Calculated properties

crystal, space group, case, functional, remark, calculated smallest direct gap [eV], experimental value
pyrargyrite Ag₃SbS₃, -, -, HSE06@PBE, -, 1.560, -
ordered Hf₀.₂₅Zr₀.₂₅Ti₀.₅O₂, Pm, -, HSE06 hybrid DFT, -, 4.497, -
ordered In₀.₂Ga₀.₄Al₀.₄As, I4̄m2, biaxially strained by +3% in the (001) plane, DFT (PBEsol), -, 0.288, -
Br1 Na1, F4̄3m, -, HSE06@PBE, -, 5.367, "Br1 Na1 (NaCl structure, Fm-3m): band gap 7.5 eV (approximate value)"
W3MoSe4Te4, Pmm2, "+3% biaxial strain in the (010) plane, other dimensions held", PBE0@PBE, -, 1.896, -
C2 Hf1 Si1, R3m, -, HSE06@PBE, -, 2.132, -
As2 O8 Si1 W1, Pm, in the Sb₂SiWO₈ lattice, DFT-LDA, -, 1.815, -
ordered In₀.₇₅Al₀.₂₅P₀.₅As₀.₅, Pmm2, -, HSE06@PBE, -, 1.003, -
orthorhombic tridymite (SiO₂), C222₁, -, HSE06 hybrid DFT, -, 7.371, "SiO2 (P42/mnm): optical gap 8.75 eV (single crystal, 290 K, optical absorption threshold)"
antifluorite Mg₂Ge, -, 3 GPa, r2SCAN meta-GGA, -, 1.988, Mg2Ge (Fm-3m) at ambient pressure: smallest direct gap 1.64 eV
wurtzite CdS, P6₃mc, -, r2SCAN meta-GGA, -, 1.619, band gap 2.58 eV (at 1.3 K)
Hf3S2Te3Se, -, sheet, HSE06 hybrid DFT, "doubtful: the step to a band edge, which was taken from another method's bands, may not hold here", 1.525, -
ZrS2, P42/nmc, -, HSE06@PBE, -, 1.959, -
ordered In₀.₅GaAl₀.₅O₃, R3, -, HSE06@PBE, -, 4.426, -
SnBr2, -, sheet, DFT (PBE), -, 2.683, -
tetragonal PbTiO₃, P4mm, -, GW (G₀W₀@PBE), "doubtful: the step to a band edge, which was taken from another method's bands, may not hold here", 3.936, -
Ga1 K2 Li3 O4, P2₁/c, biaxially strained by -1.6% in the (001) plane, RPBE, -, 3.742, -
rhombohedral BaTiO3, R3m, -1.6% biaxial strain in the (0001) plane, DFT-LDA, -, 1.980, "unstrained BaTiO3 (tetragonal, P4mm): smallest direct gap 3.13 eV (single crystal, 298 K, from k^2 extrapolation, optical absorption edge)"
As1 F6 Li1, R3̄, biaxially strained by +1% in the (101̄0) plane, HSE06@PBE, -, 7.398, -
Ga2 O6 Sc1 Y1, P3̄m1, biaxially strained by -1.5% in the (101̄0) plane, DFT-LDA, -, 3.013, -
Ba2 O6 Sn1 Ti1, P4/mmm, "under uniaxial strain of +4.5% in the [110] direction, other dimensions fixed", HSE06 hybrid DFT, -, 3.054, -
beta-Si₃N₄, P6₃/m, initialized in the P63/m phase, HSE03, -, 5.725, "Si3N4 (γ, spinel, Fd-3m): band gap 5.05 eV (direct)"
LiAgP2S6, C2, "-1.5% biaxial strain in the (010) plane, other dimensions held", HSE06@PBE, -, 2.696, -
orthorhombic SiSe₂, Ibam, biaxially strained by +1.5% in the (100) plane, GLLB-SC, -, 3.608, -